Simulation summary

Substitutional iridium on the cobalt site in CoCuGa₃ [P3m1] (sublattice concentration 1/6) was studied in LDA (remark: doubtful: it includes the strain energy of another functional's geometry), where its substitutional energy equals -0.11 eV.
Within PBE, PtCrSb₂(101̄0) surface [P3̄m1] (slab thickness = 10.7 Å) is found to have a work function of 4.61 eV.
A neutral vacancy on the arsenic sublattice (site 2 of 3) in ordered InP₀.₂₅As₀.₇₅ [R3m] (32 atoms/cell) was studied in PBE, where its computed electronic gap between occupied and empty levels equals 0.000 eV.
Within PBE, the (110) surface of chalcopyrite AgAlSe2 [I-42d] (4.3 Å film) is found to have a surface energy per unit area of 0.26 J/m2.
In the lab, SiC (phase not stated) shows an electron mass of 0.6 m_e (mean value). SiC [Imm2] was studied in PBE (remark: doubtful: the gap is so narrow that the bands may be inverted), where its electron band mass equals 0.32 m₀.
ordered PbS₀.₅Se₀.₅(100) surface [P4/nmm] (slab thickness = 4.3 Å) was studied in PBEsol, where its E_vac − E_VBM equals 4.84 eV.
The (11-20) surface of BeZnSe2 [P3m1] (7.7 Å film) was studied in RPBE (remark: doubtful: it includes the strain energy of another functional's geometry), where its surface energy per unit area equals 0.26 J/m2.
Within r²SCAN, HfO₂(100) surface [P4₂/nmc] (slab thickness = 5.4 Å) is found to have an E_vac − E_VBM of 4.94 eV.
An ultrathin sheet of FeCoTe₂ [P4̄m2] (3-layer-thick film) was studied in LDA (remark: doubtful), where its work function equals 4.22 eV.
Pb₂SnSeTe₂(101̄0) surface [P3̄m1] (slab thickness = 7.8 Å) was studied in LDA, where its electron affinity (EA) equals 4.48 eV.
In the lab, Pb0.8Sn0.2Se (alloy, Fm-3m) shows a highest zone-centre phonon of 49 cm⁻¹ (film, 300 K, infrared reflectance). Pb₄SnSe₅ [I4/mmm] was studied in PBE (remark: without LO-TO splitting), where its ω_max(Γ) equals 140 1/cm.
H substituting for N in Mn2Co2N [Cmmm] (1 in 5) was studied in HSE03, where its total spin magnetic moment of the cell equals 47.21 μB and its maximum site-projected spin moment equals 2.973 μB.
Li₂AuGa(110) surface [F4̄3m] (slab thickness = 10.9 Å) was studied in SevenNet-0 (machine-learned potential), where its surface energy per unit area equals 0.55 J/m2.
Within PBE+D3(BJ), BiSbTe₃ [P2/m] is found to have a ΔH_f of -0.17 eV atom⁻¹.
Mg₂ZnS₃(112̄0) surface [P3̄m1] (slab thickness = 3.6 Å) was studied in HSE06@PBE, where its E_vac − E_VBM equals 6.22 eV.
Within r²SCAN, an ultrathin sheet of HfSSe is found to have a unit-cell edge length a of 3.701 Å, a lattice parameter b of 6.406 Å, a mean nearest-neighbour distance of 2.583 Å, a separation of the outermost nuclei along the surface normal of 3.187 Å and a mean interatomic distance between selenium and its 3 nearest neighbouring atoms of 2.665 Å.